DFT-PBEsol predicts that MnPd2Al4 [R-3m] (collinear AFM, moments changing sign from one (0001) plane to the next) has a cell volume per atom of 14.8 Å³ per atom.

DFT-r2SCAN gives BeCd6Se7 [R3] a cell volume per atom of 26.8 Å³ per atom.

DFT-r2SCAN predicts that BiMoN3 [Ama2] has a cell volume per atom of 15.6 Å³ per atom.

DFT-PBEsol gives Pb2FeTaO6 (lead iron tantalate) [Pmm2] (+2% [001] uniaxial strain) (remark: not the ground state) a cell volume per atom of 12.8 Å³ per atom.

OFR2 predicts that ZrRhAl [P-62m] has a cell volume per atom of 16.9 Å³ per atom.

DFT-r2SCAN gives Cd4SnTe5 [Imm2] a cell volume per atom of 37.2 Å³ per atom.

DFT-PBEsol gives Ti3Co4Ag [R-3m] a cell volume per atom of 12.6 Å³ per atom.

DFT-r2SCAN gives Ba3As2Sb [P-62m] a cell volume per atom of 38.9 Å³ per atom.

DFT (LDA) gives CO2 (carbon dioxide) [P4_2/mnm] (P42/mnm symmetry prior to optimization) a cell volume per atom of 12.3 Å³ per atom. In the lab, CO2 (Pa-3) shows a volume of 14.82 Å³/atom (150 K, diffraction).

PET-OMAD-S (machine-learned potential) gives NbVRu3Ge2 [R3m] a cell volume per atom of 14.8 Å³ per atom.

PET-MAD-S 1.6 (machine-learned potential) gives D019 Ti3Sn [P63/mmc] (+0.75% uniaxial strain along [0001]) a cell volume per atom of 18.0 Å³ per atom.

DFT-r2SCAN predicts that Hf3Co2Pt2Si5 [Pmm2] has a cell volume per atom of 16.5 Å³ per atom.

DFT-PBEsol gives Ta2O5 (tantalum pentoxide) [C2/m] a cell volume per atom of 17.9 Å³ per atom. Experimentally, Ta2O5 (Pmmm) has a volume of 12.73 Å³/atom (diffraction).

PET-OMat-S (machine-learned potential) gives Co3PdMn2 [Amm2] a cell volume per atom of 11.6 Å³ per atom.

r²SCAN+SOC gives Pd4Zn3Al [I4/mmm] a cell volume per atom of 14.0 Å³ per atom.

DFT-PBEsol gives Sr3Au2Zn2As4 [P-3m1] a cell volume per atom of 23.5 Å³ per atom.